First-principles data

We ran vdW-DF2 on Cu4O3 (space group I41/amd) and found that its spin moment at the Cu site is 0.43 μB. When it is measured, the ordered moment is 0.46 μB (single crystal, for Cu, single-crystal neutron diffraction). When Ni2MnIn (space group Fm-3m) is calculated with r2SCAN, the formation energy per atom is -0.2 eV/atom. Experimentally, it has a formation enthalpy of -98 kJ/mol (give or take 0.021, by direct reaction calorimetry). We ran optB86b-vdW on HoVO4 (space group I4_1/amd) and found that its shear modulus (isotropic average) is 52.7 GPa, its tensile modulus (isotropic) is 141 GPa, its isotropic Poisson ratio ν is 0.335, its elastic constant C11 is 260 GPa, its elastic constant C12 is 52.1 GPa and its elastic constant C13 is 87.8 GPa. As measured, it has a C11 of 246.4 GPa. We ran HSE06+D3 on L12-ordered Fe3Pt and found that its unit-cell parameter a is 3.734 angstrom. When it is measured, a = 3.727 Å. When triclinic TlSbS2 is calculated with r2SCAN0, the atomic volume is 28 Å3/atom. In the lab, TlSbS2 (P-1) shows a volume of 26.66 Å³/atom (diffraction). We ran RPBE on Ba2ZnSi2O7 (space group C2/c) and found that its unit-cell parameter a is 8.623 angstrom, its b-axis lattice constant is 10.974 angstrom, its lattice constant c is 8.642 angstrom and its beta is 110.73 deg. We ran PET-OMATPES (a learned potential that was trained on r2SCAN), at its own relaxed structure and not DFT's on hexagonal Mn5Si3 and found that its formation energy per atom is -0.5 eV/atom. In the lab, it shows a formation enthalpy of -242 kJ/mol, or -0.313 eV/atom (298 K). We ran PBEsol on hexagonal Ti5Si3 and found that its formation energy per atom is -0.8 eV/atom. When it is measured, the formation enthalpy is -580 kJ/mol (298 K). When yellow-phase CsSnI3 (space group Pnma) is calculated with HSE06+D3, the unit-cell parameter a is 10.258 angstrom, the b-axis lattice constant is 4.646 angstrom and the lattice constant c is 17.502 angstrom. In the lab, it shows a = 10.35, b = 4.763, c = 17.684 Å (300 K, X-ray diffraction, on the paper's own axes). When monoclinic LaPO4 (r2SCAN-optimized structure) is calculated with CAM-B3LYP, the calculated bandgap is 10.9 eV. Experiment gives it a band gap of 8.7 eV. We ran BEEF-vdW on Be3Mn4Si3O12S (space group P-43n) and found that its atomic volume is 13 Å3/atom. When it is measured, the volume is 12.14 Å³/atom (diffraction). We ran PBE0 on hcp Zn (space group P6_3/mmc) and found that its unit-cell parameter a is 2.638 angstrom and its lattice constant c is 5.050 angstrom. When it is measured, a = 2.664, c = 4.949 Å (hcp (Mg type), 298 K).